Computed values

Compound, Space group, Theory, E_f [eV atom⁻¹], experiment
Ge2Te3, P-31m, r²SCAN+rVV10, -0.04, -
rhodonite (manganese metasilicate), "P-1, no. 2", r²SCAN+U, -2.71, "formation enthalpy = -1320.9 kJ/mol (rhodonite, 298.15 K)"
CuCrO2, P63/mmc, r²SCAN+U+rVV10, -1.76, "CuCrO2 (delafossite 3R, R-3m): formation enthalpy = -670.8 kJ/mol (powder, 298 K, third-law analysis of literature emf data with measured heat capacity)"
half-Heusler CaLiAs, -, r²SCAN, -1.15, -